r²SCAN run on ordered NiGe₀.₅Si₀.₅ (P2₁), -0.5% biaxial strain parallel to (001) finished: DOS near E_F (about ±0.2 eV) = 0.336 states/eV per atom, total energy per atom referenced to zero strain = 0.316 meV per atom, average in-plane stress (tensile positive) = -0.833 GPa
PBE+U run on Ti₃VO₈ (titanium vanadium oxide) (Cm) finished: total magnetic moment per atom = 0.08 μ_B/atom
r2SCAN+rVV10 run on Rb2LiLuCl6 (R-3m) (remark: doubtful: it includes the strain energy of another functional's geometry) finished: ΔE_f = -2.45 eV per atom
PBE+D3(BJ) run on PdNiTe₄ (palladium nickel telluride) (P2/m), +1.5% biaxial strain parallel to (001) finished: volume per atom = 23.2 Å³ per atom
MEAM (force field) run on CoPd (R-3m) finished: total energy with respect to the P3m1 structure = -53.60 meV per atom
rev-vdW-DF2 run on GaAlB₂Sb₄ (Pmm2) (remark: doubtful) finished: DOS near E_F (about ±0.2 eV) = 0.387 states/eV per atom
GGA-PBEsol run on ordered Ge₁.₅Si₁.₅N₄ (P-6), -2% biaxial strain parallel to (0001) finished: volume per atom = 11.0 Å³ per atom
GGA-PBE run on ScInO3 (Pm-3m) finished: volume per atom = 13.4 Å³ per atom
GGA-PBE run on ordered Ta₀.₂₅Nb₀.₇₅O₂ (Cmmm), -1% biaxial strain parallel to (001) (remark: doubtful) finished: total energy per atom referenced to zero strain = 2.123 meV per atom
LAK run on MnRh₂Ge (manganese rhodium germanide) (Fm-3m), at the lattice parameters of MnCo₂Ge finished: total magnetic moment per atom = 1.25 μ_B/atom [observed: unstrained MnRh2Ge (Fm-3m): saturation moment per atom = 1.155 μB (saturation magnetisation)]
LDA run on PtCoO2 (R-3m) (remark: doubtful) finished: DOS near E_F (about ±0.2 eV) = 0.162 states/eV per atom, avg. Fermi velocity v_F = 6.423 10⁵ m/s
GGA-PBEsol run on MgZn₂O₃ (magnesium zinc oxide) (Pmm2) (remark: doubtful: it includes the strain energy of another functional's geometry) finished: ΔE_f = -1.88 eV per atom